Mg7CdZn2S6Se4 (space group P1) by PET-OMat-S (machine-learned potential) => bulk modulus 52 GPa
rocksalt titanium(III) nitride by PBEsol => Poisson's ratio (Hill average) 0.221, longitudinal speed of sound in a polycrystal 10.28 km/s, transverse speed of sound in a polycrystal 6.152 km/s, elastic Debye temperature 961.1 K [experiment: Poisson's ratio = 0.23 (298 K), longitudinal speed of sound = 9.4 km/s (Brillouin scattering), transverse speed of sound = 5.72 km/s (Brillouin scattering), Debye temperature = 636 K (rock-salt (B1))]
rhombohedral ordered Hf₀.₂Zr₀.₆Ti₀.₂N (space group R3m) by PBEsol => density of states within about 0.4 eV of the Fermi level 0.315 states/eV per atom
tetragonal ordered Ti₀.₅Zr₀.₅N (space group P4/mmm), (110) surface, 4.4 Å slab by r²SCAN+SOC => calculated band gap 0.00 eV
Ga2NP (space group P3m1), neutral N vacancy (site 1 of 3), 36-atom cell, from the pure elements by PET-OMat-S+D3(BJ) (machine-learned potential) => formation energy 2.64 eV
monoclinic ordered SnSe₀.₅Te₀.₅ (space group C2/m), 2D slab, 1L nanosheet by rev-vdW-DF2 => ionization potential 4.33 eV
ZB indium monophosphide, (110) surface, 8.3 Å slab by HSE06@PBE => calculated band gap 1.93 eV [experiment: bulk InP (zincblende, F-43m): band gap = 1.42 eV]
α-quartz silicon(IV) oxide by r2SCAN => calculated band gap 6.46 eV [experiment: band gap = 9.0 eV (quartz, approximate)]